First-principles data

DFT-r2SCAN run on Cu2Sb-type MnAlGe finished: E_f = -0.2 eV atom⁻¹
DFT-r2SCAN run on InN (space group P42/mnm) finished: density = 6.56 g cm⁻³, cohesive energy per atom = 3.65 eV atom⁻¹; vs experiment: InN (P63mc): density = 6.88 g/cm³, cohesive energy = 3.86 eV per atom (heats of formation)
the RPA on two polymorphs run on alpha-Li₂O finished: random phase approximation correction to the energy above the starting structure = 0.0 meV/atom, energy above the starting polymorph (RPA) = 0.0 meV/atom
DFT-r2SCAN run on WRu (space group P6̄m2) finished: mean atomic volume = 15 Å3/atom
DFT-r2SCAN run on MgPt₃O₄ (space group Cmmm) finished: compression modulus = 178 GPa
DFT-r2SCAN run on V₅Mn₂Zn₃ (space group Pmm2) finished: E_f = -0.1 eV atom⁻¹
r2SCAN+rVV10 run on theta-Al₂O₃ finished: mean atomic volume = 9 Å3/atom; vs experiment: volume = 9.37 Å³/atom (diffraction)
DFT-r2SCAN run on Nb₇C₂ (space group C2/m) finished: E_f = -0.3 eV atom⁻¹
r2SCAN+rVV10 run on Sr₂SnI₃ (space group P3̄m1) finished: density = 4.50 g cm⁻³, signed distance to the hull of all other phases (positive above) = 22 meV/atom, cohesive energy per atom = 3.54 eV atom⁻¹
r2SCAN+U run on MnFeScRhO₆ (space group P3m1) finished: density = 5.39 g cm⁻³, signed distance to the hull of all other phases (positive above) = 57 meV/atom
r2SCAN+rVV10 run on Ga2SnO3 (space group C2/m), no spin finished: mean atomic volume = 13 Å3/atom
DFT-r2SCAN run on ZrNbAl (space group Pmmm), no spin finished: density = 6.23 g cm⁻³, cohesive energy per atom = 5.61 eV atom⁻¹, DOS(EF) = 0.629 per eV per atom